In experiments on InP (F-43m), the band gap is 1.34 eV (298 K). PBE+D3(BJ) predicts that ZB indium phosphide has a calculated smallest valence-to-conduction band gap at the same k-point of 0.548 eV.
PBE0@PBE predicts that monoclinic In3Ga2AlP6 in Cm, No. 8 (uniaxial strain ∥ [100]: -1%) has a calculated smallest valence-to-conduction band gap at the same k-point of 2.359 eV.
Experimentally, In0.5Ga1.5O3 (alloy, monoclinic beta-Ga2O3 type (dominant), C2/m) has a band gap of 4.55 eV (film). WC gives monoclinic InGa3O6 in Cm, No. 8 a calculated smallest valence-to-conduction band gap at the same k-point of 1.466 eV.
In experiments on Na0.5Bi0.5TiO3 (alloy, R3c), the optical gap is 3.03 eV (ceramic, direct-gap Tauc plot, UV-visible Tauc plot). rSCAN gives tetragonal sodium bismuth titanate (NaBiTi2O6) in P4mm, No. 99 a calculated smallest valence-to-conduction band gap at the same k-point of 2.909 eV.
DFT (PBEsol) predicts that hexagonal titanium carbide (TiC) in P6_3mc, No. 186 has a calculated smallest valence-to-conduction band gap at the same k-point of 0.448 eV.
GW (G0W0@PBE) predicts that tetragonal lanthanum tantalate (LaTaO4) in P-4m2, No. 115 has a calculated smallest valence-to-conduction band gap at the same k-point of 3.838 eV.
DFT (PBEsol) predicts that cubic germanium nitride (Ge3N4) in I-43d, No. 220 (remark: doubtful) has a calculated smallest valence-to-conduction band gap at the same k-point of 1.916 eV.
HSE06 hybrid DFT predicts that orthorhombic TiHfO4 in Cmmm, No. 65 (biaxial ε_∥ = +1.6%, (001) plane) has a calculated smallest valence-to-conduction band gap at the same k-point of 3.823 eV.